formula & symmetry & system & functional & computed band gap E$_{g}$ [eV] & experimental value \\
\hline
trigonal NiZnGaBi & P3m1 & (11-20)-oriented surface, film thickness 8.1 Å & LDA & 0.0 & - \\
In$_{2}$AlGa$_{3}$Se$_{4}$S$_{2}$ & - & 2D form & HSE06@PBE & 2.6 & - \\
rhombohedral ScGeBiTe$_{4}$ & R3m & - & r²SCAN & 0.9 & - \\
trigonal Ni$_{2}$In$_{3}$ & P-3m1 & (10-10)-oriented surface, film thickness 7.5 Å & LDA & 0.0 & - \\
tetragonal ordered Cd$_{0.8}$Hg$_{0.2}$Te & I-4 & (100)-oriented surface, film thickness 20.5 Å & PBE0@PBE & 2.0 & bulk Cd0.8Hg0.2Te (alloy, F-43m): band gap 1.05 eV (300 K, optical transmission) \\
BiInSe3 & R3m & - & PBE0@PBE & 1.3 & BiInSe3 (alloy, R-3m): band gap 0.85 eV (film, optical) \\
monoclinic Li$_{3}$InCo$_{2}$O$_{6}$ & C2/m & - & HSE06 & 4.2 & - \\
trigonal TiNi$_{2}$Al$_{3}$ & P-3m1 & (10-10)-oriented surface, film thickness 4.8 Å & r²SCAN+rVV10 & 0.0 & - \\